* InGa2N3 in Imm2, No. 44: DFT (PBE) cell volume per atom 13.1 A^3/atom
* PdCo2Si6 in Immm, No. 71: DFT (PBE) cell volume per atom 13.9 A^3/atom
* HfZr2SiO8 in Cm: WC cell volume per atom 12.8 A^3/atom
* ordered Zr0.25Hf0.75O2 in Cm, No. 8: DFT (PBE) cell volume per atom 14.8 A^3/atom
* CoCu3 in P63/mmc: r2SCAN meta-GGA cell volume per atom 11.5 A^3/atom
* ordered Ga0.5Al0.5Sb in C2/m, No. 12, +2% biaxial strain in the (001) plane: PET-OMAD-S (machine-learned potential) cell volume per atom 23.1 A^3/atom
* CoPtNi2Si4 in Pm, No. 6, -2% uniaxial strain along [001]: r2SCAN meta-GGA cell volume per atom 12.5 A^3/atom
* 24R-SiC in R3m, No. 160, at 3 GPa: SevenNet-l3i5 (machine-learned potential) cell volume per atom 10.3 A^3/atom [experiment: SiC (24-layer polytype, R3m) at ambient pressure: volume = 10.37 Å³/atom (diffraction)]